DFT results

Li₂GeS₃ (Cc, no. 9) by DFT (PBEsol) => θ_D^el 298.1 K
Y₂C₃N₆ (C2/m, no. 12) by SevenNet-0 (machine-learned potential) => bulk modulus B_0 105 GPa
LuSeO₃F (P2₁/m, no. 11) by HSE06 hybrid DFT => volume per atom 16 A^3/atom
AsH (Ama2, no. 40) by r²SCAN+D3(BJ) => density ρ 3.773 g/cm3, average nearest-neighbor distance 1.523 Å, lattice parameter a 3.651 Å, unit-cell parameter b 4.739 Å, c lattice constant 7.726 Å, As-site bond distance averaged over the first neighbor shell 1.523 Å
Al₃As₂Sb (I4̄m2, no. 119) by DFT-LDA => hole effective mass (harmonic mean over directions) 0.200 m_e
Mg₄Te₃O (P4̄3m, no. 215) by rVV10 => G_Hill 15.26 GPa, aggregate Young's modulus Y (VRH) 41.19 GPa, elastic stiffness constant C11 61.07 GPa, elastic stiffness constant C12 37.96 GPa, elastic stiffness constant C44 18.38 GPa, polycrystalline Poisson's ratio ν (Hill average) 0.350
Al5As2Sb3 (R3m) by PET-OMAD-S (machine-learned potential) (remark: without LO-TO splitting) => maximum zone-center phonon frequency (no LO-TO splitting) 353 cm⁻¹
SnGe6Si (P3m1) by DFT (PBEsol) (remark: without LO-TO splitting) => maximum zone-center phonon frequency (no LO-TO splitting) 359 cm⁻¹
CaGe₂O₅ (P1̄, no. 2), +2% equibiaxial strain in (100) by HISS => calculated E_gap 5.6 eV
BaBiO₃ (P1̄, no. 2) by vdW-DF2 => heat of formation -2.1 eV atom⁻¹
SrRh₂P₂ (I4/mmm, no. 139), lattice parameters set to BaRh₂P₂ values by TPSS => calculated E_gap 0.0 eV
ZrGe (F4̄3m, no. 216) by MACE-MPA-0 (machine-learned potential) => heat of formation 0.2 eV atom⁻¹
ZrRh2Li (P4/mmm), +3.6% shear strain between [110] and [001] by SOGGA11 => calculated E_gap 0.0 eV
BaScSe₂ (R3̄m, no. 166) by PET-OMat-S (machine-learned potential) => G_Hill 28.94 GPa, aggregate Young's modulus Y (VRH) 73.55 GPa, elastic stiffness constant C11 84.33 GPa, elastic stiffness constant C12 27.43 GPa, elastic stiffness constant C13 43.65 GPa, elastic stiffness constant C33 86.23 GPa
V₃C₂N (C2/m, no. 12) by PET-OMAD-S (machine-learned potential) => volume per atom 9 A^3/atom
Pb₃O₄ (Pbam, no. 55), -1.5% equibiaxial strain in (100) by r2SCAN meta-GGA => static dielectric constant κ 22; vs experiment: unstrained Pb3O4 (P42/mbc): static permittivity = 20 (powder, 300 K, dielectric measurement)